Calculated properties

## wurtzite aluminum monophosphide (space group P6_3mc), pressure: 0.5 GPa
DD-RSH-CAM results
theoretical Eg^dir: 3.272 eV
observed: AlP (F-43m) at ambient pressure: smallest direct gap = 3.62 eV (experimental value from Madelung's handbook)

## rhombohedral SSe5Sn3 (space group R3), [1-100]–[11-20] shear strain: +2.4%
HSE06+D3(BJ) results
theoretical Eg^dir: 1.513 eV
observed: unstrained SSe5Sn3 (alloy, P-3m1): optical gap = 1.41 eV (300 K, piezoreflectance)